Within rev-vdW-DF2, WMoO6 (space group P21/m) is found to have an electron effective mass m* of 0.51 m₀.
ordered Al0.5In0.5GaO3 (space group P-3m1) was studied in DFT (PBE), where its electron effective mass m* equals 0.22 m₀.
ordered Ga0.2In0.8P0.8As0.2 (space group R3m) was studied in SCAN, where its electron effective mass m* equals 0.06 m₀.
ZrSi2N4 (space group R3m) was studied in rev-vdW-DF2, where its electron effective mass m* equals 0.83 m₀.
corundum-type Mg4Ta2O9 (space group P-3c1) was studied in DFT (PBEsol), where its electron effective mass m* equals 1.11 m₀.
Ta3VO10 (space group Pm) was studied in DFT (PBE) (remark: doubtful), where its electron effective mass m* equals 2.63 m₀.
ordered Mg0.5Zn0.5HfO3 (space group R3) was studied in DFT-LDA (remark: doubtful), where its electron effective mass m* equals 1.54 m₀.
cubic STO was studied in DFT (PBE), where its electron effective mass m* equals 0.58 m₀. As measured, SrTiO3 (Pm-3m) has an electron mass of 1.8 mₑ (roughly, a density-of-states mass, at light doping, below 9 K, from the electronic specific heat, on Nb-doped single crystals).
Within DFT-LDA, SnPt2S6 (space group P-31m) is found to have an electron effective mass m* of 0.73 m₀.
Within DFT (PBEsol), α-bismuth(III) oxide (space group P21/c) (-1.5% biaxial strain in the (010) plane) (remark: doubtful) is found to have an electron effective mass m* of 0.52 m₀.
KAuS (space group Cmcm) (-2.4% uniaxial strain along [001]) was studied in LDA (VWN), where its electron effective mass m* equals 0.41 m₀.
Within DFT (PBE), KInBrI (space group R3m) (at 1.5 GPa) is found to have an electron effective mass m* of 0.40 m₀.
Within SCAN, Ga2GeSiO7 (space group Cm) is found to have an electron effective mass m* of 0.33 m₀.
β-cristobalite silicon dioxide (space group Fd-3m) was studied in rev-vdW-DF2, where its electron effective mass m* equals 1.09 m₀. When SiO2 (amorphous) is measured, the electron mass is 0.5 m_e (film, tunnelling effective mass, thermally grown thin oxide, Fowler-Nordheim tunnelling).
cadmium metastannate (space group R32) (+1% biaxial strain in the (11-20) plane) was studied in DFT (PBE), where its electron effective mass m* equals 0.13 m₀.
A two-dimensional crystal of MgSn2O3 (+4% uniaxial strain along a shortest lattice vector) was studied in r2SCAN meta-GGA, where its electron effective mass m* equals 0.84 m₀.